Simulation summary

Q: What does r2SCAN0 give for Fe substituting for Co (3-fold site) in Rb5Co2O4 (P-1) (1 in 8) (remark: doubtful)?
A: The calculated largest gap near EF is 3.311 eV.

Q: What does hybrid DFT (HSE06) give for a Se dopant on a P site (site 3 of 3) in ordered GaP0.375As0.625 (No. 8) (1 out of 6)?
A: The calculated largest gap near EF is 1.378 eV and the calculated E_LUMO − E_HOMO is 0.000 eV.

Task: estimate the DD-r2SCANH result for MgHN (No. 40).
Answer: calculated largest gap near EF 5.187 eV and calculated E_LUMO − E_HOMO 5.187 eV

Q: What does CAM-B3LYP+SOC give for kesterite MgCu2SnSe4 (remark: doubtful)?
A: The calculated largest gap near EF is 3.630 eV.

Q: What does DFT (LDA) give for a Se dopant on an O site (site 1 of 3) in CaV2O6 (No. 12) (1 out of 36)?
A: The calculated largest gap near EF is 1.614 eV and the calculated E_LUMO − E_HOMO is 1.614 eV.

Q: What does hybrid DFT (HSE06) give for a Ga dopant on a Cd site (site 5 of 5) in Cd5ZnSe5Te (No. 25) (1 out of 10)?
A: The calculated largest gap near EF is 0.817 eV and the calculated E_LUMO − E_HOMO is 0.000 eV.

Task: estimate the MVS result for MgC2 (No. 136).
Answer: calculated largest gap near EF 2.907 eV and calculated E_LUMO − E_HOMO 2.907 eV

Q: What does MVS give for a neutral O vacancy (6-fold site) in Na2TlFeO4 (No. 10) (calculated in a cell of 32 atoms)?
A: The calculated largest gap near EF is 1.490 eV and the calculated E_LUMO − E_HOMO is 1.490 eV.

Q: What does DFT (LDA) give for a neutral H interstitial in Fr2Na3Br5 (No. 12) (calculated in a cell of 30 atoms)?
A: The calculated largest gap near EF is 1.432 eV and the calculated E_LUMO − E_HOMO is 1.432 eV.

When Mg2SiO4 (forsterite, olivine, Pnma) is measured, the band gap is 8.8 eV (approximate).
Task: estimate the r2SCANh result for Mg2SiO4 (No. 36).
Answer: calculated largest gap near EF 6.674 eV and calculated E_LUMO − E_HOMO 6.674 eV

Task: estimate the optPBE-vdW result for ordered Mg0.4Cd0.6S0.2Se0.8 (No. 44).
Answer: calculated largest gap near EF 1.323 eV and calculated E_LUMO − E_HOMO 1.323 eV

Task: estimate the DFT (LDA) result for Cd3Zn4Se7 (R3).
Answer: calculated largest gap near EF 0.635 eV and calculated E_LUMO − E_HOMO 0.635 eV

Q: What does PBEsol0 give for YSb7 (No. 8) (middle dopant pair)?
A: The calculated largest gap near EF is 0.675 eV and the calculated E_LUMO − E_HOMO is 0.675 eV.

Task: estimate the PBEsol+D3 result for Li substituting for Mg (site 1 of 2) in Mg2Cd3ZnTe6 (Cm) (16.7% Li) (remark: doubtful: the k-mesh, or the interpolation on it, may be too coarse).
Answer: calculated largest gap near EF 1.153 eV

Task: estimate the hybrid DFT (HSE06) result for a Mg dopant on a Bi site (site 1 of 2) in Sr2Bi2O5 (No. 11) (1 out of 8).
Answer: calculated largest gap near EF 2.567 eV, calculated E_LUMO − E_HOMO 0.786 eV, total magnetization of the cell 1 μB and maximum local spin moment 0.441 μB

Q: What does hybrid DFT (HSE06) give for a neutral O self-interstitial in ScIn2GaO6 (No. 8) (calculated in a cell of 30 atoms)?
A: The calculated largest gap near EF is 3.703 eV and the calculated E_LUMO − E_HOMO is 3.703 eV.

Q: What does hybrid DFT (HSE06) give for a vanadium dopant on a Sc site (site 1 of 2) in Y3ScO6 (No. 148) (1 out of 4)?
A: The calculated largest gap near EF is 3.370 eV, the calculated E_LUMO − E_HOMO is 3.370 eV, the total magnetization of the cell is 2 μB and the maximum local spin moment is 1.647 μB.

In experiments on ZnS0.2Se0.8 (P63mc), the band gap is 2.84 eV (nanostructure, UV-vis absorption edge).
Q: What does hybrid DFT (HSE06) give for an I dopant on a Se site in ordered ZnS0.2Se0.8 (No. 82) (1 out of 16)?
A: The calculated largest gap near EF is 2.455 eV and the calculated E_LUMO − E_HOMO is 0.000 eV.

Experimentally, ZnO (P63mc) has a band gap of 3.37 eV (300 K).
Task: estimate the GW (G0W0 from r2SCAN) result for rock-salt ZnO.
Answer: calculated largest gap near EF 2.648 eV and calculated E_LUMO − E_HOMO 2.648 eV

Task: estimate the hybrid DFT (HSE06) result for a neutral Ac antisite on the K site in KAcSeTe (No. 160) (calculated in a cell of 28 atoms).
Answer: calculated largest gap near EF 2.065 eV, total magnetization of the cell 2 μB and maximum local spin moment 0.171 μB

Q: What does DFT (r2SCAN) give for a Cl dopant on an O site in zircon-type GdVO4 (1 out of 24)?
A: The calculated largest gap near EF is 2.525 eV and the calculated E_LUMO − E_HOMO is 0.817 eV.

Q: What does r2SCAN+D3(BJ) give for a neutral Zr vacancy (site 1 of 2) in Zr3Pd4Sb4 (I-42m) (33-atom cell)?
A: The calculated largest gap near EF is 0.315 eV and the calculated E_LUMO − E_HOMO is 0.000 eV.

Task: estimate the r2SCAN-L result for cubic perovskite CsSrF3.
Answer: calculated largest gap near EF 6.608 eV and calculated E_LUMO − E_HOMO 6.608 eV

Q: What does TPSSh give for a neutral Rb antisite on the Fr site in FrRbMnF6 (No. 216) (calculated in a cell of 36 atoms)?
A: The calculated largest gap near EF is 4.539 eV, the calculated E_LUMO − E_HOMO is 4.539 eV, the total magnetization of the cell is 12 μB and the maximum local spin moment is 2.779 μB.